Simulation summary

We ran DFT (LDA) on MgHgSe₂ in No. 6 (-0.5% (001) biaxial strain) and found that its electron effective mass m* is 0.07 m0.
When Hf2ZrTiO8 in C222 (+1% biaxial strain in the (001) plane) is calculated with DFT-PBEsol (remark: without LO-TO splitting), the highest Γ-point phonon frequency is 817 1/cm.
Experiment gives Ba2ZrTiO6 (alloy, Pm-3m) a band gap of 3.3 eV (diffuse reflectance). When Ba₂ZrTiO₆ in No. 225 is calculated with revPBE, the computed energy gap is 2.50 eV.
We ran GFN1-xTB (tight binding) on Ge₃Si₇ in No. 119 and found that its G_VRH is 42.68 GPa, its modulus of elasticity (Hill average) is 109.1 GPa, its C11 is 145.1 GPa, its C12 is 39.96 GPa, its C13 is 60.88 GPa and its C33 is 121.7 GPa.
We ran DFT-PBEsol on HfWO5 in Cm (remark: doubtful) and found that its electron effective mass m* is 0.67 m0.
We ran DFT-PBEsol on a two-dimensional crystal of LaOBiS₂ and found that its IP is 5.31 eV.
We ran DFT (LDA) on ZnMnSeTe in R-3m (spins alternating (0001) planes) and found that its mean density of states in a window of roughly ±0.4 eV centred on E_F is 0.577 states/eV per atom, its spin polarization around the Fermi energy is 10.14 %, its maximum atom-resolved spin moment is 3.901 μ_B and its ΔE vs. FM start is 11.46 meV per Mn atom.
When AuFeOTe in Cmme (-0.75% biaxial strain in the (001) plane) is calculated with DFT-PBE, the lattice parameter a is 5.540 Å, the b-axis length is 5.627 Å, the unit cell dimension c is 9.810 Å, the mass density is 8.610 g/cc, the mean distance to the closest neighbouring atom is 2.420 Å and the min. Te–1NN distance is 2.884 Å.
When AlBNAs in No. 160 (fixed AlBNP cell) is calculated with PET-OMAD-S (machine-learned potential), the lowest zone-center optical phonon frequency (negative if imaginary) is 136.1 1/cm.
When ScGaTe₂H₂ in No. 25 is calculated with DFT-PBE (remark: doubtful: it includes the strain energy of another functional's geometry), the E_f is -0.31 eV per atom.
We ran DFT (LDA) on Li₃Fe₃PdO₈ in No. 166 (-1.6% (0001) biaxial strain) and found that its mean density of states in a window of roughly ±0.4 eV centred on E_F is 0.715 states/eV per atom, its spin polarization around the Fermi energy is -1.79 % and its maximum atom-resolved spin moment is 3.548 μ_B.
We ran revTPSS on PtPdNi₂Ge₄ in No. 6 (applied [100]–[010] shear of +3%) and found that its mean density of states in a window of roughly ±0.2 eV centred on E_F is 0.347 states/eV per atom.
When MnZn₄ in No. 229 (-1% [001] uniaxial strain) is calculated with PET-OMat-S (machine-learned potential) (remark: not the ground state), the energy difference ΔE with respect to the unstrained lattice is 0.149 meV atom⁻¹ and the longitudinal stress in uniaxial tension (+) or compression (−) is -0.260 GPa.
When Sr₂Mn₂ZnSn₃ in No. 107 is calculated with SevenNet-0 (machine-learned potential) (remark: without LO-TO splitting), the highest Γ-point phonon frequency is 202 1/cm.
When ZrScAuGa in No. 216 is calculated with PET-OMat-S (machine-learned potential), the lowest zone-center optical phonon frequency (negative if imaginary) is 58.49 1/cm.
We ran PBE+D3(BJ) on gray As in R-3m (-2.4% uniaxial strain along [1-100]) and found that its energy difference ΔE with respect to the unstrained lattice is 4.068 meV atom⁻¹ and its longitudinal stress in uniaxial tension (+) or compression (−) is -2.678 GPa.